Computed values

Compound & Symmetry & System & Theory & Result & measured \\
\hline
chalcopyrite CuAlSe2 & - & - & PET-OMAD-S+D3(BJ) (machine-learned potential) & E_f -0.52 eV per atom & - \\
HgAs2O6 & P-31m & (0001) biaxial strain, ε = +0.75% & PET-OMat-S (machine-learned potential) & elastic strain energy 1.435 meV/atom; average in-plane stress (tensile positive) 2.520 GPa & - \\
TiSiO4 & F-43m & - & DFT (LDA) & volume per atom 20.3 Å³ per atom & - \\
PbTi2SnS6 & P4/mmm & - & DFT-PBEsol & E_f -0.77 eV per atom & - \\
Ni3BSi & I4/mcm & - & DFT-PBE & volume per atom 10.7 Å³ per atom & - \\
LiCuO & Cmcm & - & DFT (LDA) & volume per atom 11.9 Å³ per atom & LiCuO (I4/mmm): volume 11.50 Å³/atom (diffraction) \\
HgLi3 & I4/mmm & - & DFT-PBE & avg. Fermi velocity v_F 7.681 10⁵ m/s & - \\
LaGdO2S & P3m1 & - & MACE-MPA-0 (machine-learned potential) & E_f -3.26 eV per atom & - \\